Computed values

When a free-standing 2D crystal of Zr₂Sn₃Se₁₀ (space group C2/m) (1-layer) is calculated with PET-OMat-S+D3(BJ) (machine-learned potential), the E_f is -0.64 eV per atom. When Lu₂TlF₇ (space group Cmmm) is calculated with PET-MAD-S 1.6 (machine-learned potential), the E_f is -3.92 eV per atom. We ran MACE-MPA-0+D3(BJ) (machine-learned potential) on SrCuBiS3 (space group P21/m) and found that its E_f is -1.03 eV per atom. When Hf₆MnAs₂ (space group P6̄2m) is calculated with DFT (r2SCAN) (remark: doubtful: it includes the strain energy of another functional's geometry), the E_f is -0.61 eV per atom. We ran BEEF-vdW on Ba₂Cu₆P₃ (space group P6̄2m) (remark: doubtful: it includes the strain energy of another functional's geometry) and found that its E_f is -0.46 eV per atom. We ran PBEsol+D3 on GaAlS₃ (space group Cmc2₁) (remark: doubtful: it includes the strain energy of another functional's geometry) and found that its E_f is -1.03 eV per atom. When La₄PdPt₇Ag₂Ga₆ (space group I4̄2m) is calculated with DFT (r2SCAN) (remark: doubtful: it includes the strain energy of another functional's geometry), the E_f is -0.94 eV per atom. When Y₄BSe₂S (space group Cmmm) is calculated with PET-OMat-S (machine-learned potential), the E_f is -1.50 eV per atom. We ran hybrid DFT (HSE06) on IrGe (space group Pnma) (remark: doubtful: it includes the strain energy of another functional's geometry) and found that its E_f is -0.44 eV per atom. When it is measured, the formation enthalpy is -66.21 kJ/mol (direct synthesis calorimetry). When Cd₂GaNO₂ (space group Cmc2₁) is calculated with hybrid DFT (HSE06), the E_f is -0.90 eV per atom. We ran DFT (r2SCAN) on Ti5ReMo2 (space group Pmm2) and found that its E_f is -0.12 eV per atom. We ran DFT-PBEsol on BaPt₄Si₄ (space group I4/m) and found that its E_f is -0.87 eV per atom. When Y12SiGeTe6Se4 (space group C2/m) is calculated with r²SCAN+SOC (remark: doubtful: it includes the strain energy of another functional's geometry), the E_f is -1.71 eV per atom. We ran hybrid DFT (HSE06) on In₃Ga₃PSb₅ (space group Cm) and found that its E_f is -0.24 eV per atom. We ran SevenNet-l3i5 (machine-learned potential) on Mg₂AgGaSe₃S (space group Cm) and found that its E_f is -0.87 eV per atom. When Cs₂Rb₂K₄Pd₃PtTe₈ (space group P1) is calculated with DFT (r2SCAN), the E_f is -0.95 eV per atom. We ran MS-B86bl on Sr₂CdO₃ (space group P3̄m1) (remark: doubtful: it includes the strain energy of another functional's geometry) and found that its E_f is -2.02 eV per atom. We ran r²SCAN+SOC on HfTe3Se (space group Ama2) and found that its E_f is -0.64 eV per atom. When Fe₆Co₅Ni (space group P3̄m1) is calculated with DFT-PBEsol, the E_f is 0.00 eV per atom. We ran rVV10 on MoSSe (space group Pnnm) and found that its E_f is -0.78 eV per atom. When Ga₂In₂B₂AsSb₅ (space group Pmm2) is calculated with DFT-PBEsol, the E_f is 0.14 eV per atom. When BeHg2ZnSeTe3 (space group Pm) is calculated with hybrid DFT (HSE06), the E_f is -0.42 eV per atom. When TaNiAl₂ (space group P4/mmm) is calculated with hybrid DFT (HSE06) (remark: doubtful: it includes the strain energy of another functional's geometry), the E_f is -0.54 eV per atom. We ran DFT-PBEsol on VNi2Ga (space group Fm-3m) and found that its E_f is -0.32 eV per atom. When orthorhombic platinum silicide is calculated with DFT (r2SCAN), the E_f is -0.69 eV per atom. In experiments on it, the formation enthalpy is -120 kJ/mol (298.15 K). When CoRh3As4P4 (space group P1) is calculated with hybrid DFT (HSE06), the E_f is -0.69 eV per atom. We ran MACE-MPA-0 (machine-learned potential) on Co₃Pd₅Ni₂ (space group P3m1) and found that its E_f is 0.08 eV per atom. When CuNiCo₆Al₄ (space group I4/mmm) is calculated with DFT (r2SCAN) (remark: doubtful), the E_f is -0.24 eV per atom. When ScBiSb₂S₆ (space group Cm) is calculated with DFT (LDA) (remark: doubtful: it includes the strain energy of another functional's geometry), the E_f is -0.71 eV per atom. When CrIn₂S₄ (space group Imma) is calculated with hybrid DFT (HSE06) (remark: doubtful: it includes the strain energy of another functional's geometry), the E_f is -0.72 eV per atom. When La₅YAg₄ (space group P4/mmm) is calculated with r²SCAN+rVV10+SOC (remark: doubtful: it includes the strain energy of another functional's geometry), the E_f is -0.19 eV per atom. We ran hybrid DFT (HSE06) on V₁₂AlSn₃ (space group Fm3̄) and found that its E_f is -0.16 eV per atom.